Calculated properties

PdNi3 in Fm-3m (at 12 GPa) was studied in SCAN, where its electronic density of states near the Fermi level (within about 0.2 eV) equals 0.908 states/eV per atom, its mean carrier speed at the Fermi energy equals 3.942 10⁵ m/s, its spin polarisation near the Fermi level equals -66.36 % and its largest atomic spin magnetic moment equals 0.747 μB.

ScGaO3 in C2/m was studied in PET-OMat-S (machine-learned potential), where its atomic volume equals 12.2 Å³ per atom.

trigonal TiSi7C8 in P3m1 ((0001) in-plane biaxial strain of -4.5%) was studied in PBE0, where its calculated band-gap energy equals 1.71 eV.

WVS2Se2 in P-6m2 (on the lattice of WMoS2Se2) was studied in LDA, where its calculated band-gap energy equals 0.00 eV.

Within PBE, orthorhombic TiCoPtAl in Pmmm ((001) in-plane biaxial strain of -0.8%) is found to have a length of lattice vector a of 3.342 angstrom, a unit-cell parameter b of 3.999 angstrom, a c-axis length of 4.192 angstrom, a D_calc of 9.747 g/cc, an average nearest-neighbor distance of 2.606 angstrom and a shortest Ti nearest-neighbour distance of 2.606 angstrom.

hexagonal W5Mo2N7 in P-6m2 (+2% axial strain in the [0001] direction) was studied in MS2, where its electronic density of states near the Fermi level (within about 0.4 eV) equals 0.528 states/eV per atom.

orthorhombic WMoIrPt in Pmm2 (+2% axial strain in the [001] direction) was studied in SCAN, where its electronic density of states near the Fermi level (within about 0.2 eV) equals 0.437 states/eV per atom, its mean carrier speed at the Fermi energy equals 6.077 10⁵ m/s and its tension-positive uniaxial stress equals 10.18 GPa.

Within PBEsol, a 2D sheet of FeNiBr4 (remark: doubtful) is found to have a magnetization M of 1.00 μ_B/atom.

Within PBE+U, monoclinic YFe3Ga4O12 in C2 is found to have a length of lattice vector a of 7.407 angstrom, a unit-cell parameter b of 11.28 angstrom, a c-axis length of 6.621 angstrom and a conventional unit-cell parameter β of 115.0 °.

Within PBE+D3(BJ), trigonal InGa3TeSe3 in P3m1 is found to have a ΔH_f of -0.44 eV atom⁻¹.

Measurements on NbS (P-6m2) find a volume of 15.55 Å³/atom (diffraction). cubic NbS in F-43m was studied in r2SCAN, where its atomic volume equals 20.6 Å³ per atom.

SrSc2PbO6 in P4/mmm (at 2 GPa) was studied in r2SCAN, where its atomic volume equals 13.7 Å³ per atom.

Within PBE+U, monoclinic CsNiSi3O8 in C2 is found to have a length of lattice vector a of 9.305 angstrom, a unit-cell parameter b of 13.47 angstrom, a c-axis length of 7.276 angstrom and a conventional unit-cell parameter β of 115.4 °.

Within PBEsol, tetragonal HfSi4C3Ge2 in I-4m2 (-1% axial strain in the [001] direction) (remark: doubtful) is found to have a total energy per atom referenced to zero strain of 0.770 meV per atom.

Within PBEsol, matlockite-type BaFBr in P4/nmm is found to have a static ε_r of 9.1.

orthorhombic SiSe2 in Ibam (+1.5% equibiaxial strain in (001), other strain components zero) was studied in HSE06@PBE, where its calculated direct band gap equals 2.914 eV.

Within PBE, orthorhombic ordered Ag3Sn0.5Ge0.5 in Pmm2 is found to have a calculated band-gap energy of 0.00 eV.

tetragonal K2NiF4 in I4/mmm was studied in LDA (remark: not the ground state; doubtful: it includes the strain energy of another functional's geometry), where its ΔH_f equals -2.46 eV atom⁻¹.

Within r2SCAN, monoclinic CdHgZn2S4 in Cm (under an applied pressure of 1.5 GPa) is found to have a calculated band-gap energy of 1.33 eV.

Within PBEsol, monoclinic Pt2Ni2SiGe3 in Pm (+2% equibiaxial strain in (001), other strain components zero) is found to have an average nearest-neighbor distance of 2.388 angstrom, a shortest Ni nearest-neighbour distance of 2.284 angstrom and a longest Ni–neighbour distance in the first coordination sphere of 2.969 angstrom.

Within PET-OMAD-S (machine-learned potential), orthorhombic NaSrTa2O6 in Cmmm ((001) in-plane biaxial strain of +2%) (remark: doubtful) is found to have an atomic volume of 13.0 Å³ per atom.

Within PBE, orthorhombic Sr2HfZrO6 in Pmma is found to have an electron band mass of 0.60 m_e.

Within HSE06@PBE, a 2D sheet of ordered Sn0.75Ge0.25Te is found to have a calculated direct band gap of 0.956 eV.

tetragonal SnV2CGe2 in I-4m2 was studied in PBE, where its electronic density of states near the Fermi level (within about 0.2 eV) equals 0.634 states/eV per atom.